DFT results

evGW0@r2SCAN predicts that rhombohedral CsLiO8BrCl (space group #160) has a calculated band gap of 7.51 eV.

PET-OMAD-S (machine-learned potential) predicts that orthorhombic Au3AgIn3Sb2 (space group #22) has a volume of 23.4 Å³ per atom.

r2SCAN+D4 predicts that demicheleite-(I) (BiSI) has a calculated smallest direct gap of 2.140 eV. As measured, it has a smallest direct gap of 1.63 eV (room-temperature photoluminescence peak).

MACE-MPA-0 (machine-learned potential) gives trigonal CdZn7O8 (space group #156) (+2% equibiaxial strain in (11-20)) an energy relative to the unstrained cell of 5.573 meV/atom and a mean in-plane stress, positive in tension of 3.503 GPa.